At the SevenNet-l3i5+D3(BJ) (machine-learned potential) level, trigonal Mo$_4$SSe$_7$ (space group P3m1, #156) (ε$_{biax}$ = +1.6% in the (0001) plane) shows a cell volume per atom of 20.2 Å^3/atom.
According to DFT-PBEsol, orthorhombic CGe$_3$Si$_2$Sn$_2$ (space group Amm2, #38) has a cell volume per atom of 21.3 Å^3/atom.
According to rev-vdW-DF2, Pd2Se3S (space group P21) (-0.5% uniaxial strain along [010]) has a cell volume per atom of 20.9 Å^3/atom.
At the DFT (LDA) level, tetragonal C$_2$GeSi$_3$ (space group I$\bar{4}$m2, #119) shows a cell volume per atom of 12.8 Å^3/atom.
At the RPBE+SOC level, trigonal lanthanum yttrium oxide (space group P$\bar{3}$m1, #164) shows a cell volume per atom of 15.6 Å^3/atom.
According to DFT-PBEsol, cubic Laves phase Ir$_2$Sr (remark: doubtful) has a cell volume per atom of 18.6 Å^3/atom.
According to DFT (r2SCAN), cubic aluminum antimonide has a cell volume per atom of 29.6 Å^3/atom. In experiments on AlSb (F-43m), the volume is 28.86 Å³/atom (diffraction).
According to DFT-PBEsol, monoclinic Co$_3$Ni$_3$S$_4$Sn$_4$ (space group Cm, #8) (ε$_{biax}$ = -0.8% in the (001) plane) has a cell volume per atom of 15.2 Å^3/atom.